Formula & Symmetry & System & Method & Atomic volume [Å3/atom] & expt. \\
\hline
tetragonal La2PdZnP2O2 & P-4m2 & - & DFT-r2SCAN & 17.9 & - \\
anti-K2NiF4-type K4OBr2 & - & +1% axial strain in the [110] direction & vdW-DF-cx & 31.6 & unstrained K4OBr2 (I4/mmm): volume 31.25 Å³/atom (diffraction) \\